[r2SCAN+rVV10] AgAlMg2S4 [I-42m, tetragonal]: bulk modulus = 66 GPa
[the study of a defect (r2SCAN, against HSE06's band edges, with one trapped carrier's self-interaction removed)] discandium trisulfide [Fddd, orthorhombic], Mg on the Sc site: defect's formation energy in mid-gap, under the growth that favours it = 0.62 eV
[G0W0 from r2SCAN (with r2SCAN's spin-orbit coupling added)] Ge2I6Pb [P-31m, trigonal]: theoretical least direct gap by G0W0 with spin-orbit coupling = 2.63 eV, theoretical excess of the least direct gap over the band gap by G0W0 with spin-orbit coupling = 0.00 eV
[DFT-r2SCAN] Ce2Zn17 [R-3m, rhombohedral]: volume = 16.0 Å³/atom; vs experiment: volume = 16.68 Å³/atom (diffraction)
[DFT-HSE06] ordered AlTe0.5S2.5 [P1, triclinic]: theoretical least direct gap = 2.82 eV
[DFT-r2SCAN] Co2MoTa3 [Fmm2, orthorhombic], (012)-oriented surface, spin polarisation off: surface energy = 3.11 J/m2
[DFT-r2SCAN] Ca16IrO32Si7 [Cm, monoclinic]: shear modulus = 48 GPa, Young's modulus = 124 GPa
[DFT-r2SCAN] ordered Mg1.5Zn0.5Au [Cmmm, orthorhombic], (131)-oriented surface: surface energy = 0.86 J/m2
[DFT-r2SCAN] B6Ga2Ni21 [Fm-3m, cubic]: density = 8.56 g/cm³, energy above competing phases = -10 meV/atom, cohesive energy = 5.11 eV/atom, states at Fermi level = 0.53 per eV per atom
[r2SCAN+U] Ca2O3V [P-3m1, trigonal]: shear modulus = 93 GPa, Young's modulus = 227 GPa
[DFT-HSE06] chalcopyrite AgAlSe2 [I-42d]: theoretical least direct gap = 2.32 eV, theoretical band gap with spin-orbit coupling = 2.28 eV; vs experiment: band gap = 2.7 eV (powder, diffuse reflectance), band gap = 2.55 eV
[RPBE] Ag4Ge4Sr3 [Immm, orthorhombic], (114)-oriented surface (remark: on (114), with the saddle 2.30 eV below the gas): barrier to splitting gaseous O2 in RPBE = 0.00 eV
[revTPSS] Fe2Zn5 [P4/mbm, tetragonal]: volume = 13.1 Å³/atom
[HSEsol] AsIn31S16Te32 [Cm, monoclinic]: theoretical band gap with spin-orbit coupling = 1.36 eV, density = 5.30 g/cm³, energy above competing phases = 53 meV/atom
[DFT-r2SCAN] CrNb36Si23 [Pmm2, orthorhombic], (001)-oriented surface: surface energy = 2.39 J/m2
[DFT-r2SCAN] SSi3Th4 [I4/mmm, tetragonal], (100)-oriented surface (remark: on (100), N next to Th, H to Si and Th): barrier to splitting adsorbed NH3 in r2SCAN = 1.04 eV, barrier to splitting gaseous NH3 in r2SCAN = 0.01 eV, energy of NH3's fragments side by side in r2SCAN = -0.78 eV, transition-state energy for splitting NH3 in r2SCAN = 0.005 eV
[DFT-r2SCAN] B4ErW [Pbam, orthorhombic]: shear modulus = 208 GPa, Young's modulus = 483 GPa
[r2SCAN+rVV10] ordered MgSe0.2S0.8 [I4/mmm, tetragonal], (114)-oriented surface: surface energy = 0.76 J/m2
[r2SCAN+rVV10] Br6Li2Re [P-31m, trigonal]: energy of formation = -1.02 eV/atom
[r2SCAN+rVV10] Y2Te5 [Cmcm]: shear modulus = 26 GPa, Young's modulus = 66 GPa
[r2SCAN, of the electrons alone, at long wavelengths] HfO6Ti2 [C2/m, monoclinic]: birefringence = 0.151, refractive index = 2.314
[DFT-r2SCAN] Cu4GdSi4Zr [P4/mmm, tetragonal], Ne interstitial defect: binding energy of one added Ne atom = -5.32 eV, volume that one added Ne atom takes up = 20.6 Å³, change of the cell's net moment with one Ne atom added = 0.01 μB
[DFT-r2SCAN] MoNZr [P4/nmm, tetragonal], (001)-oriented surface (remark: on (001), O next to Zr, H to N and Zr): barrier to splitting adsorbed H2O in r2SCAN = 0.34 eV, transition-state energy for splitting H2O in r2SCAN = -0.312 eV
[r2SCAN+rVV10] C2Hf4Si [Cmcm, orthorhombic]: shear modulus = 118 GPa, Young's modulus = 293 GPa
[DFT-r2SCAN] CdEu3O [Pm-3m, cubic], (100)-oriented surface (remark: on the Eu2O side of (100), N next to Eu, H to O): energy of NH3's fragments side by side in r2SCAN = 0.09 eV
[HSE06+D3] LiAlTe2 [I-42d]: energy of formation = -0.80 eV/atom
[r2SCAN+rVV10] CLuRh3 [Pm-3m, cubic]: volume = 13.8 Å³/atom
[r2SCAN+U+rVV10] FeVSbO6 [P42nm]: volume = 10.6 Å³/atom
[DFT-r2SCAN] W32C15O [C2], no spin: volume = 12.5 Å³/atom
[r2SCAN+rVV10] Ga4La2Sc3 [P21/c, monoclinic], (20-1)-oriented surface: surface energy = 1.42 J/m2
[DFT-r2SCAN] Li6Pt2Cu [P6/mmm]: density = 6.83 g/cm³, energy above competing phases = 2 meV/atom, cohesive energy = 3.13 eV/atom, states at Fermi level = 0.27 per eV per atom
[the study of doping limits (r2SCAN+rVV10, against HSE06's band edges)] ordered CuGaTe1.5Se0.5 [C2, monoclinic]: n-type doping limit below the conduction-band bottom = 0.689 eV, p-type doping limit above the valence-band top = -0.35 eV